First-principles data

Task: estimate the band alignment in G0W0 (on r²SCAN's bands) result for the (0001) facet of 4H-SnS₂.
Answer: ionization energy (G0W0) 7.60 eV and depth of the G0W0 conduction band minimum below the vacuum level at the most stable surface 5.45 eV
Experiment gives SnS2 (P-3m1) an ionisation energy of 6.44 eV (single crystal, 300 K, slight surface contamination, possible band bending, XPS) and an electron affinity of 4.16 eV (single crystal, 300 K, slight surface contamination, possible band bending, XPS and IPES).

Task: estimate the band alignment in G0W0 (on r²SCAN's bands) result for the (0 0 1) facet of monoclinic AlNbO₄ (C2/m).
Answer: ionization energy (G0W0) 8.84 eV and depth of the G0W0 conduction band minimum below the vacuum level at the most stable surface 2.91 eV

Q: What does band alignment in G0W0 (on r²SCAN's bands) give for the (1 1 0) facet of ordered ZnTe₀.₂₅Se₀.₅S₀.₂₅ (I4̄2m)?
A: The ionization energy (G0W0) is 6.69 eV and the E_vac − E_CBM (G_0W_0) is 3.96 eV.

Q: What does band alignment in G0W0 (on r²SCAN's bands) give for the (1 0 0) facet of scandium carbide (Sc₄C₃) (I4̄3d) (atoms: as cut)?
A: The ionization energy (G0W0) is 4.18 eV and the E_vac − E_CBM (G_0W_0) is 3.19 eV.

Q: What does band alignment in G0W0 (on r²SCAN's bands) give for the (0 1 0) facet of shortite Na₂Ca₂(CO₃)₃ (remark: a learned potential puts a cut that couldn't be used 0.07 J/m² lower)?
A: The ionization energy (G0W0) is 7.65 eV and the depth of the G0W0 conduction band minimum below the vacuum level at the most stable surface is -0.58 eV.

Q: What does band alignment in G0W0 (on r²SCAN's bands) give for the (1 1 0) facet of zinc-blende ZnSe?
A: The ionization energy (G0W0) is 6.87 eV and the depth of the G0W0 conduction band minimum below the vacuum level at the most stable surface is 4.05 eV.
Experiment gives it an ionisation energy of 6.82 eV ((110) face, photothreshold) and an electron affinity of 4.12 eV ((110) face, photoemission ionisation energy minus band gap).

Task: estimate the band alignment in G0W0 (on r²SCAN's bands) result for the (2 1 0) facet of Cd₂SiO₄ (Pnma).
Answer: ionization energy (G0W0) 8.48 eV and depth of the G0W0 conduction band minimum below the vacuum level at the most stable surface 4.17 eV

Q: What does band alignment in G0W0 (on r²SCAN's bands) give for the (0 0 1) facet of scheelite-type SrMoO₄ (I4₁/a)?
A: The ionization energy (G0W0) is 8.65 eV and the depth of the G0W0 conduction band minimum below the vacuum level at the most stable surface is 2.54 eV.

Task: estimate the G0W0 from r²SCAN, with the vacuum from r²SCAN result for the (0 1 0) facet of olivine Mg₂SiO₄.
Answer: ionization energy (G0W0) 9.08 eV and E_vac − E_CBM (G_0W_0) 0.68 eV

Task: estimate the band alignment in G0W0 (on r²SCAN's bands) result for the (1 0 0) facet of calcium niobium oxide (CaNb₂O₆) (Pm3̄) (remark: about 0.8 eV more on a face of like energy; a learned potential puts a cut that couldn't be used 0.11 J/m² lower; the crystal distorts in a learned potential).
Answer: ionization energy (G0W0) 7.74 eV and depth of the G0W0 conduction band minimum below the vacuum level at the most stable surface 4.34 eV

Q: What does band alignment in G0W0 (on r²SCAN's bands) give for the (0 0 1) facet of Si₃As₄ (I4̄2m)?
A: The ionization energy (G0W0) is 5.52 eV and the depth of the G0W0 conduction band minimum below the vacuum level at the most stable surface is 4.61 eV.

Task: estimate the band alignment in G0W0 (on r²SCAN's bands) result for the (0 0 1) facet of ThGeO₄ (I4₁/a).
Answer: ionization energy (G0W0) 8.68 eV and depth of the G0W0 conduction band minimum below the vacuum level at the most stable surface 1.53 eV